Calculated properties

Ac4Cu3GaO12 (No. 229) was studied in DFT (r2SCAN), where its volume equals 12.1 Å³ per atom.

Within DFT (r2SCAN), SrBi2TiO6 (No. 146) is found to have a volume of 14.9 Å³ per atom.

ScAsTe (No. 62) was studied in DFT (r2SCAN), where its volume equals 22.5 Å³ per atom.

Within r2SCAN+rVV10, NpSbBr6 (No. 5) is found to have a volume of 35.4 Å³ per atom.

Measurements on Y3MnAu5 (R-3) find a volume of 20.97 Å³/atom (293 K, diffraction). Within DFT (r2SCAN), Y3MnAu5 (No. 148) is found to have a volume of 21.1 Å³ per atom.

Within DFT (r2SCAN), PdAu8In2 (C2/m) is found to have a volume of 18.0 Å³ per atom.

Within DFT (r2SCAN), YRuB (No. 187) is found to have a volume of 16.2 Å³ per atom.

Within DFT (r2SCAN), CoNi5Zn6 (No. 65) is found to have a volume of 11.6 Å³ per atom.

MnSe2Br (No. 12) was studied in r2SCAN+rVV10, where its volume equals 23.5 Å³ per atom.

SrRuF5 (No. 15) was studied in DFT (r2SCAN), where its volume equals 16.6 Å³ per atom.

Zr6Tl2H (No. 225) was studied in DFT (r2SCAN), where its volume equals 20.1 Å³ per atom.

Within DFT (r2SCAN), Ti3C2 (No. 70) is found to have a volume of 12.1 Å³ per atom.